SNF₃ (space group Pnma), pressure: 2 GPa by HSE06+D3 -> calculated band gap 6.39 eV
MgTi3Pt4 (space group R-3m) by DFT-LDA -> density of states within about 0.2 eV of the Fermi level 0.878 states/eV per atom
GeSi5 (space group C222), +3% biaxial strain in the (001) plane, other dimensions held by MACE-MPA-0 (machine-learned potential) -> energy relative to the unstrained cell 20.45 meV/atom, mean in-plane stress, positive in tension 4.968 GPa
AgNaIn₂Te₄ (space group Pmm2) by HSE -> calculated band gap 0.98 eV
ordered PbS₀.₂₅Se₀.₅Te₀.₂₅ (space group R-3m), R3m-ordered, unlike-pair fraction 40% by GFN1-xTB (tight binding) -> energy relative to the R3m order with 20% unlike pairs 1.209 meV/atom
WRu₂Ga (space group P4/mmm) by r²SCAN -> density of states within about 0.2 eV of the Fermi level 0.579 states/eV per atom, mean Fermi velocity 5.015 10⁵ m/s, shear modulus (Hill average) 114.4 GPa, Young's modulus (Hill average) 301.4 GPa, elastic constant C11 390.3 GPa, elastic constant C12 198.1 GPa
Fe6Pd5Ni (space group Immm) by MACE-MPA-0 (machine-learned potential) -> formation energy -0.04 eV/atom
Cs₃SeO₄F (space group I4/mcm) by HSE -> volume 23.1 Å³/atom
C2H2N6O4 (space group P21/c), at 4.5 GPa by DD-RSH-CAM -> calculated smallest direct gap 6.676 eV
Ag5Pd5Sn2 (space group Pmm2), Pmm2 order with 58% unlike pairs by GGA-PBEsol -> volume 16.3 Å³/atom
ordered Mg₀.₂₅Cd₀.₂₅Zn₀.₂₅Hg₀.₂₅Te (space group Pmm2), under uniaxial strain of +1% in the [010] direction by GGA-PBEsol -> hole mass (harmonic mean over directions) 0.166 m_e, energy relative to the unstrained cell 0.395 meV/atom, uniaxial stress, positive in tension 0.430 GPa
Ti₂Ni₃ (space group Cmcm), under uniaxial strain of +1% in the [100] direction by r²SCAN -> volume 12.7 Å³/atom
NbSn₄ (space group I-42m), cell parameters taken from VSn₄ by GGA-PBEsol -> mean distance to the nearest neighbour 2.745 Å, mean distance from the Nb site to its 8 nearest neighbours 2.756 Å
Nb₃Ru₄In (space group R-3m) by r²SCAN -> density of states within about 0.2 eV of the Fermi level 0.999 states/eV per atom, shear modulus (Hill average) 36.79 GPa, Young's modulus (Hill average) 104.7 GPa, elastic constant C11 329.4 GPa, elastic constant C12 186.4 GPa, elastic constant C13 163.1 GPa
YbPt₅ (space group Cm), -2% equibiaxial strain in (001) by GGA-PBEsol (remark: doubtful) -> energy relative to the unstrained cell 15.30 meV/atom
GdCoPb₅ (space group P4/mmm), cell parameters taken from GdCoIn₅ by r²SCAN -> net magnetic moment 1.14 μB/atom
CsHg₂InTe₄ (space group I222) by TM -> volume 38.9 Å³/atom
NbPtIn (space group P-62m) by DFT-LDA -> density of states within about 0.2 eV of the Fermi level 0.820 states/eV per atom
osmium(IV) chloride (space group Cmmm), -1% equibiaxial strain in (001) by HSE06+D3 -> lattice constant a 7.996 Å, lattice constant b 8.629 Å, lattice constant c 3.589 Å, density 4.454 g/cm³, mean distance to the nearest neighbour 2.301 Å, shortest distance from Cl to its first shell of neighbours 2.251 Å; vs experiment: OsCl4 (Cmmm): a = 7.929, b = 8.326, c = 3.56 Å (experimental cell quoted from Inorg. Chem. 16, on the paper's own axes); unstrained OsCl4 (cubic, P4332): density = 4.38 g/cm³
Ti₃Mo₅ (space group Cmmm) by optB88-vdW -> calculated band gap 0.00 eV
CuGeSbSe (space group R3m) by OFR2 (remark: doubtful: it includes the strain energy of another functional's geometry) -> formation energy -0.10 eV/atom
MoNbSeTe3 (space group P3m1), on the lattice of MoVSeTe3 by SOGGA -> calculated band gap 0.00 eV
ZnRhF₆ (space group R-3) by HSE -> calculated band gap 2.17 eV
PbInAsSe (space group R3m) by DFT-LDA -> calculated band gap 0.25 eV
Gd2C (space group R-3m), -1% uniaxial strain along [0001] by r²SCAN -> volume 23.4 Å³/atom
CaTiPb₂O₆ (space group F-43m) by DFT-LDA (remark: doubtful: it includes the strain energy of another functional's geometry) -> formation energy -2.20 eV/atom
C₁₀H₈N₂S₂ (space group P2₁/c) by r2SCAN+rVV10 -> volume 10.4 Å³/atom; vs experiment: volume = 10.94 Å³/atom (153 K, diffraction)
elemental silicon-VII by rev-vdW-DF2 -> density of states within about 0.4 eV of the Fermi level 0.423 states/eV per atom, energy relative to the Pm-3m structure 201.0 meV/atom
CsLiZrF₆ (space group P312), +3% biaxial strain in (0001), no Poisson relaxation by DSH -> calculated band gap 13.14 eV
MgBeSnPbAs4 (space group C2), I-4 order by GGA-PBEsol -> calculated band gap 0.18 eV
H₄MnO₂F₂ (space group C2/m) by HSE -> net magnetic moment 0.56 μB/atom
Lu₆MoO₁₂ (space group R-3), cell parameters taken from Sc₆MoO₁₂ by r²SCAN -> calculated smallest direct gap 1.988 eV